{"formula": "Hf2GeSb", "sg": "R3m", "xc": "DFT (LDA)", "mean density of states in a window of roughly ±0.4 eV centred on EF [states/eV per atom]": 0.524}
{"formula": "Zn7Se5Te2", "sg": "R3m", "case": "neutral Zn vacancy (site 7 of 7), 42-atom cell", "xc": "vdW-DF-C09", "remark": "doubtful", "net spin magnetization integrated over the cell [μ_B]": 0.496, "max. atomic spin moment ms [μ_B]": 0.110}
{"formula": "BaBi4O6Cl2", "sg": "I4/mmm", "case": "neutral O vacancy (next to 2 Bi), 26-atom cell", "xc": "vdW-DF2", "mean density of states in a window of roughly ±0.4 eV centred on EF [states/eV per atom]": 0.099}
{"formula": "RbAuF6", "sg": "R-3", "case": "neutral fluorine interstitial, 24-atom simulation cell", "xc": "DFT (r2SCAN)", "net spin magnetization integrated over the cell [μ_B]": 1, "max. atomic spin moment ms [μ_B]": 0.693}
{"formula": "YSeF", "sg": "P63/mmc", "case": "(10-10) surface, 10.5 Å film", "xc": "PET-MAD-S 1.6+D3(BJ) (machine-learned potential)", "surface energy per unit area [J/m²]": 1.15}
{"formula": "CsRbAuP", "sg": "P21/m", "case": "barium at the rubidium position, site fraction 1/8", "xc": "SevenNet-l3i5+D3(BJ) (machine-learned potential)", "substitution energy E_sub [eV]": -0.73}
{"formula": "CsClF6", "sg": "R-3", "xc": "DFT-PBEsol", "lowest Γ-point phonon frequency excluding acoustic modes (imaginary reported as negative) [1/cm]": 36.89}
{"formula": "Cd8S5SeTe2", "sg": "Pmm2", "case": "phosphorus at the tellurium position, site fraction 1/4", "xc": "hybrid DFT (HSE06)", "computed highest occupied to lowest unoccupied eigenvalue gap [eV]": 0.000, "max. atomic spin moment ms [μ_B]": 0.374}
{"formula": "LaZnAs2", "sg": "P4/nmm", "case": "(100) surface, 4.1 Å film", "xc": "hybrid DFT (HSE06)", "computed bandgap energy [eV]": 0.00}
{"formula": "Ag2Ga2SSe3", "sg": "C2", "case": "(100) surface, 16.3 Å film", "xc": "hybrid DFT (HSE06)", "average nearest-neighbour interatomic distance [angstrom]": 2.386, "film thickness measured between the outermost atomic centers [angstrom]": 16.82, "min. internuclear distance [angstrom]": 2.256}
{"formula": "Ra2CaSeO6", "sg": "Fm-3m", "xc": "PET-MAD-S 1.6 (machine-learned potential)", "remark": "without LO-TO splitting", "highest Γ-point phonon frequency [1/cm]": 601}
{"formula": "WSSe", "sg": "Pmma", "case": "freestanding sheet, 4-layer stack", "xc": "DFT-PBEsol", "ionization potential (IP) [eV]": 5.01}
{"formula": "Au14AgAl", "sg": "P4/mmm", "case": "neutral Al-on-Au antisite (site 3 of 5), 32-atom cell", "xc": "DFT (r2SCAN)", "mean density of states in a window of roughly ±0.4 eV centred on EF [states/eV per atom]": 0.295}
{"formula": "Ba2TiRuO6", "sg": "Fm-3m", "xc": "DFT-PBEsol", "remark": "doubtful: two programs disagree under PBEsol", "net spin moment [μB per atom]": 0.20}
{"formula": "La2Ir2Cu (100)", "sg": "Immm", "case": "t_film = 8.6 Å", "xc": "hybrid DFT (HSE06)", "remark": "doubtful", "mean density of states in a window of roughly ±0.2 eV centred on EF [states/eV per atom]": 0.535}
{"formula": "PtPd9Bi2", "sg": "P4/mmm", "case": "neutral Bi vacancy, 24-atom cell, from the pure elements", "xc": "SevenNet-0 (machine-learned potential)", "E_form [eV]": 2.18}
{"formula": "In3Ga3Al4P6Sb4", "sg": "Cm", "xc": "DFT (r2SCAN)", "calculated density [g/cm³]": 4.375, "average nearest-neighbour interatomic distance [angstrom]": 2.474, "a [angstrom]": 34.06, "length of lattice vector b [angstrom]": 4.145, "lattice parameter c [angstrom]": 7.192, "angle between the a and c axes of the conventional cell [deg]": 93.90}
{"formula": "SrMnSb2", "sg": "P4/nmm", "xc": "hybrid DFT (HSE06)", "remark": "not the ground state", "mean density of states in a window of roughly ±0.2 eV centred on EF [states/eV per atom]": 0.303, "spin polarization P close to the Fermi level [%]": -6.06, "max. atomic spin moment ms [μ_B]": 4.394, "measured": "SrMnSb2 (orthorhombic Pnma): ordered moment 3.8 μB (for Mn, neutron diffraction)"}
{"formula": "BaMg11Zn", "sg": "P-1", "case": "neutral Zn-on-Mg antisite (next to 8 Mg and 2 Zn), 26-atom cell, from the pure elements", "xc": "DFT (r2SCAN)", "E_form [eV]": -0.11}
{"formula": "MnRhCoZn", "sg": "F-43m", "xc": "GAM", "net spin moment [μB per atom]": 1.31}
{"formula": "InGa6P7", "sg": "R3", "case": "neutral missing phosphorus atom (site 3 of 3), pure-element reservoirs, 28-atom supercell", "xc": "hybrid DFT (HSE06)", "remark": "doubtful: it includes the strain energy of another functional's geometry", "E_form [eV]": 3.63}
{"formula": "LiVF6", "sg": "C2/m", "case": "(100) surface, 11.3 Å film", "xc": "DFT (r2SCAN)", "E_vac − E_CBM [eV]": 7.07}
{"formula": "Ti2RuAu", "sg": "P4/mmm", "xc": "DFT-PBEsol", "enthalpy of formation [eV/atom]": -0.53}
{"formula": "TiPd2", "sg": "I4/mmm", "case": "Ir substituting for Pd, 1 in 18", "xc": "BEEF-vdW", "mean density of states in a window of roughly ±0.4 eV centred on EF [states/eV per atom]": 0.675}
{"formula": "Ti2Co", "sg": "I4/mcm", "xc": "PET-MAD-S 1.6 (machine-learned potential)", "V/N [Å^3/atom]": 14.5, "measured": "Ti2Co (Fd-3m): volume 12.70 Å³/atom (diffraction)"}
{"formula": "BaAg5Zn2", "sg": "Immm", "xc": "PET-OMAD-S (machine-learned potential)", "bulk modulus B [GPa]": 65}
{"formula": "ZrO2", "sg": "P42/nmc", "xc": "DFT-PBEsol", "elastic constant C11 [GPa]": 372.5, "elastic constant C12 [GPa]": 223.2, "elastic constant C13 [GPa]": 65.46, "elastic constant C33 [GPa]": 312.1, "elastic constant C44 [GPa]": 34.28}
{"formula": "KNaAl2Si2", "sg": "P4mm", "case": "neutral Al vacancy, 48-atom cell", "xc": "DFT (r2SCAN)", "avg. 1NN radial relaxation around the defect (+ outward, − inward) [angstrom]": 0.090, "largest displacement magnitude among host-lattice atoms [angstrom]": 0.234}
{"formula": "CaSbO4", "sg": "P-1", "case": "sulfur at the oxygen position (site 2 of 4), site fraction 1/16", "xc": "DD-PBE0", "computed width of the largest electronic gap close to EF [eV]": 5.350, "computed highest occupied to lowest unoccupied eigenvalue gap [eV]": 5.350}
{"formula": "anti-CdI2-type Ti2O", "sg": "P-3m1", "case": "B substituting for O, 1 in 9", "xc": "MACE-MPA-0 (machine-learned potential)", "substitution energy E_sub [eV]": 4.52}
{"formula": "RbNaCdO2", "sg": "C2/c", "xc": "HSE12s", "computed minimum direct energy gap [eV]": 2.766, "directionally averaged hole effective mass (harmonic mean) [mₑ]": 1.554}
{"formula": "Pt2Ge", "sg": "P31m", "case": "gold at the platinum position (11-fold site), site fraction 1/18", "xc": "hybrid DFT (HSE06)", "substitution energy E_sub [eV]": 0.63}